| formula | space group | case | theory | remark | result | measured |
|---|---|---|---|---|---|---|
| ZrTaF6 | I4/mmm | - | PBE | - | density of states within about 0.4 eV of the Fermi level 0.753 states/eV per atom | - |
| SnMoTe4 | P2/m, no. 10 | - | MS2 | - | density of states within about 0.2 eV of the Fermi level 0.643 states/eV per atom | - |
| TaNb2W3 | C2/m, no. 12 | - | PBEsol | - | density of states within about 0.4 eV of the Fermi level 0.678 states/eV per atom; energy relative to the Amm2 order 0.560 meV/atom | - |
| ScLaBiAlO6 | R3, no. 146 | - | PBEsol | - | theoretical smallest direct gap 2.674 eV | - |
| FeCo2Pt | Cm, no. 8 | uniaxial strain ∥ [001]: -0.75% | PBE | - | volume 12.5 Å³/atom | - |
| HgI | F-43m | - | SevenNet-0 (machine-learned potential) | doubtful: it includes the strain energy of another functional's geometry | formation energy -0.15 eV/atom | Hg2I2 (I4/mmm): formation enthalpy = -121.34 kJ/mol (298 K) |
| Bi2FeAlO6 | R3 | - | PBEsol | not the ground state | volume 11.7 Å³/atom | - |
| Ca2ZrHfO6 | P4mm | - | PBE | - | volume 14.3 Å³/atom | - |
| Ba2CoNiSe4 | P4mm, no. 99 | - | SevenNet-l3i5 (machine-learned potential) | - | formation energy -1.12 eV/atom | - |
| rock-salt lead(II) selenide | - | - | LDA | - | volume 27.9 Å³/atom | volume = 28.67 Å³/atom (298 K, diffraction) |
| K2Y2V3O10 | I4/mmm | - | PBE+U | - | largest spin moment on one atom 1.010 μB | - |
| RuCoNi2 | R3m | - | r2SCAN+rVV10 | - | net magnetic moment 0.69 μB/atom | - |